Crystal  Space group  System  lab value  Theory  Remark  Result
cubic MnN2O6  #205  +2% uniaxial strain along [111]  -  PBEsol  -  direction-averaged hole mass m_h (harmonic mean) 3.637 m_e; maximum site-projected spin moment 4.493 Bohr magnetons; energy difference ΔE with respect to the unstrained lattice 0.483 meV per atom; longitudinal stress in uniaxial tension (+) or compression (−) 0.871 GPa
TiGeSi  Fdd2  at 1.5 GPa  -  LDA  -  calculated VBM–CBM gap 0.0 eV
HfSnS4  -  freestanding sheet  -  PET-MAD-S 1.6 (machine-learned potential)  without LO-TO splitting  highest optical phonon frequency at Γ 343 cm⁻¹
In2S3  R-3c  +2.4% biaxial strain in the (0001) plane  unstrained In2S3 (beta, I41/amd): highest zone-centre phonon 368 cm⁻¹ (300 K, Raman)  BLYP  without LO-TO splitting  highest optical phonon frequency at Γ 280 cm⁻¹
tetragonal Ge2ZrSnO6  #123  -  -  LDA  -  atomic volume 13 A^3/atom
PbLaScO4  I4mm  +1.5% uniaxial strain along [001]  -  PBEsol  -  direction-averaged hole mass m_h (harmonic mean) 0.811 m_e; energy difference ΔE with respect to the unstrained lattice 0.423 meV per atom; longitudinal stress in uniaxial tension (+) or compression (−) 0.662 GPa
hexagonal PtNi2Cu  #187  -  -  PBE  -  electronic DOS in a window of about ±0.2 eV centered on the Fermi energy 1.419 states/eV per atom; ⟨v_F⟩ 2.461 10⁵ m/s; spin polarization P close to the Fermi level -68.70 %; maximum site-projected spin moment 0.590 Bohr magnetons; intraband plasma frequency ω_p (isotropic average) 5.741 eV; intraband plasma frequency ω_p (E ∥ ab) 6.219 eV
tetragonal Mn3Ru3Sn2  #99  -  -  PBEsol  -  formation energy 0.2 eV per atom
monoclinic Sb2STe2  #12  -  -  PBE+D3(BJ)  -  atomic volume 29 A^3/atom
orthorhombic In2GaP3  #44  -2.4% uniaxial strain along [001]  -  GW (G0W0 from PBE)  -  calculated VBM–CBM gap 1.5 eV
orthorhombic CoCu2Al3  #42  -  -  SCAN  -  electronic DOS in a window of about ±0.2 eV centered on the Fermi energy 0.409 states/eV per atom
orthorhombic BaSrZr2O6  #63  -1.6% biaxial strain in the (001) plane  -  HSE06@PBE  -  calculated smallest valence-to-conduction band gap at the same k-point 5.232 eV
tetragonal Ga4AlN5  #119  -  -  LDA  -  formation energy -1.0 eV per atom
monoclinic Ga2AlPAs2  #5  +2.25% biaxial strain in the (001) plane  -  PBEsol  -  maximum first-shell bond length around arsenic 2.473 angstrom; ε_⊥ (normal to the (001) plane) -2.157 %
In2NSb  P-4m2  -  -  PET-MAD-S 1.6 (machine-learned potential)  -  lowest zone-centre optic mode frequency (negative when imaginary) 19.84 cm⁻¹
ZrCd2  I4/mmm  -1.5% biaxial strain in the (001) plane  -  LDA  -  calculated VBM–CBM gap 0.0 eV
trigonal ZrTe2  #164  -  -  LDA  -  resistivity–mean free path product in the basal plane 22.46 10⁻¹⁶ Ω m²; ρλ figure of merit for c-axis transport 61.36 10⁻¹⁶ Ω m²
monoclinic Cs2SnPbCl3Br3  #6  -  -  PBE+D3(BJ)  -  atomic volume 37 A^3/atom
TaVN2  Pmm2  -  -  RPBE  doubtful  electronic DOS in a window of about ±0.2 eV centered on the Fermi energy 0.091 states/eV per atom
trigonal ZnSiN2  #156  -0.5% uniaxial strain along [0001]  -  PBEsol  -  lowest zone-centre optic mode frequency (negative when imaginary) 161.5 cm⁻¹
Mn2PtNi5  P4/mmm  -  -  SevenNet-l3i5 (machine-learned potential)  -  C44 86.95 GPa; Poisson's ratio (Voigt–Reuss–Hill average) 0.330; longitudinal sound speed in the polycrystalline material 5.076 km/s; polycrystalline shear wave velocity 2.559 km/s; Debye characteristic temperature from elastic data 372.9 K
rhombohedral Ga3AlS6  #146  -  -  PBEsol  doubtful  static dielectric constant κ 23
trigonal Mo2SeTe3  #156  -1.2% biaxial strain in the (0001) plane  -  rev-vdW-DF2  -  atomic volume 24 A^3/atom
Cs2AlGaS4  C2  -1.2% biaxial strain in the (001) plane  -  LDA  -  calculated VBM–CBM gap 3.0 eV
trigonal Mo2S3Se  #156  +3.6% uniaxial strain along [1-100]  -  PET-MAD-S 1.6+D3(BJ) (machine-learned potential)  -  atomic volume 19 A^3/atom
orthorhombic HfSnO4  #47  on the lattice of HfTiO4  -  LDA  -  electron effective mass 0.36 m_e
orthorhombic MnS  #36  -  -  PBEsol  -  maximum first-shell bond length around manganese 2.331 angstrom
trigonal Se  P3221  -1.6% biaxial strain in the (10-10) plane  -  PET-OMat-S+D3(BJ) (machine-learned potential)  -  lowest zone-centre optic mode frequency (negative when imaginary) 117.4 cm⁻¹
monoclinic CsSrCl3  #8  +1.5% uniaxial strain along [100], other dimensions held  -  PBE0@PBE  -  calculated smallest valence-to-conduction band gap at the same k-point 7.315 eV
cubic Ti  #229  -  density 4.32 g/cm³ (β, high-temperature phase, measurement temperature unclear), a = 3.33 Å (β (bcc))  LDA  -  D_calc 5.030 g/cm³; mean nearest-neighbour distance 2.738 angstrom; a-axis lattice constant 3.162 angstrom; average Ti-site bond length (8 nearest neighbors) 2.738 angstrom
TaNbO5  Cm  -  -  PBE  -  a-axis lattice constant 8.599 angstrom; unit-cell edge length b 6.743 angstrom; c lattice constant 5.845 angstrom; D_calc 4.581 g/cm³; mean nearest-neighbour distance 1.874 angstrom; conventional unit-cell parameter β 130.8 °
trigonal InAl2P3  #156  at 2 GPa  -  PBE  -  atomic volume 22 A^3/atom